Task: estimate the HSE06 result for pyrochlore lanthanum dititanate (+1.5% uniaxial strain along [110], other dimensions held).
Answer: computed band gap 4.2 eV
Measurements on unstrained La2Ti2O7 (P21) find an optical gap of 4.0 eV.

Q: What does PBEsol give for Si6CGe5 (P3m1)?
A: The computed band gap is 0.0 eV.

Q: What does r²SCAN give for CuAgCo₂ (Cm)?
A: The computed band gap is 0.0 eV.

Q: What does PBE0@PBE give for La₂ZnP₂Te (P6̄m2) (+1.5% biaxial strain in the (0001) plane, other dimensions held)?
A: The computed band gap is 2.7 eV.

Q: What does r²SCAN give for HfSSe (P2/m) (+3% biaxial strain in the (100) plane, other dimensions held)?
A: The computed band gap is 0.9 eV.

Q: What does rSCAN give for Al6AsSb5 (Cm)?
A: The computed band gap is 1.2 eV.

Q: What does LDA give for Si4C (Imma)?
A: The computed band gap is 0.0 eV.
As measured, Si0.8C0.2 (alloy, amorphous) has a band gap of 2.0 eV (film, plasma-deposited from SiH4 and C2H4).

Q: What does HSE06@PBE give for rocksalt strontium telluride (Fm3̄m) (+1.6% biaxial strain in the (001) plane, other dimensions held)?
A: The computed band gap is 2.5 eV.
Experimentally, unstrained SrTe (Fm-3m) has a smallest direct gap of 3.6 eV (optical spectroscopy).

Task: estimate the PBE+D3 result for Cd₃MgSe₂Te₂ (P3m1).
Answer: computed band gap 0.4 eV

Q: What does GW (G0W0@PBE) give for rutile titanium dioxide (P4₂/mnm)?
A: The computed band gap is 3.1 eV.
Experimentally, it has a band gap of 3.0 eV (rutile).

Q: What does PBE give for high tridymite (silica)?
A: The computed band gap is 5.4 eV.
Experimentally, SiO2 (quartz, P3121) has a band gap of 9.0 eV (approximate).

Q: What does MS2 give for CdZn3O4 (Cm)?
A: The computed band gap is 0.3 eV.
Measurements on CdZn3O4 (alloy, P63mc) find a band gap of 2.46 eV (film, near-band-edge luminescence).

Q: What does HSE06@PBE give for K2NiF4-type strontium orthostannate (I4/mmm) (+2.4% biaxial strain in the (100) plane)?
A: The computed band gap is 4.2 eV.
Measurements on unstrained Sr2SnO4 (Cmce) find an optical gap of 4.6 eV (roughly, at an unstated temperature, by optical absorption).

Q: What does mBJ give for Au₂RbCsO₄ (Amm2)?
A: The computed band gap is 2.8 eV.

Task: estimate the HSE06 result for Ti₃La₂Li₂O₁₀ (I4/mmm).
Answer: computed band gap 3.6 eV
When it is measured, the band gap is 3.64 eV (powder).

Task: estimate the rev-vdW-DF2 result for GeSc4Te7 (P-3m1).
Answer: computed band gap 0.4 eV

Q: What does PBE0@PBE give for SnGe3S2Se2 (Pm) (+2.4% biaxial strain in the (001) plane, other dimensions held)?
A: The computed band gap is 2.1 eV.

Q: What does PW91 give for Ta2Hf2CN3 (P-6m2)?
A: The computed band gap is 0.0 eV.

Q: What does PBE give for AlBN₂ (R3m)?
A: The computed band gap is 3.2 eV.

Q: What does RPBE give for CuAu-ordered Ga₀.₅Al₀.₅N (+2% biaxial strain in the (001) plane, other dimensions held)?
A: The computed band gap is 2.3 eV.

Task: estimate the LAK result for aluminum tantalate (P2/c).
Answer: computed band gap 4.4 eV

Task: estimate the HSE06@PBE result for hexagonal molybdenum ditelluride (-1% biaxial strain in the (0001) plane).
Answer: computed band gap 1.1 eV
As measured, unstrained MoTe2 (2H, P63/mmc) has a band gap of 0.88 eV (300 K, infrared measurement at ambient conditions).

Q: What does PW91 give for LaNiHgSi (Cmmm) (on the lattice of LaNiZnSi)?
A: The computed band gap is 0.0 eV.

Q: What does PBE+rVV10L give for sodium niobate (R3m) (+1.6% uniaxial strain along [0001])?
A: The computed band gap is 2.5 eV.
When NaNbO3 (Pbcm) is measured, the optical gap is 3.5 eV (at an unstated temperature, by electron energy-loss spectroscopy, on a polycrystal).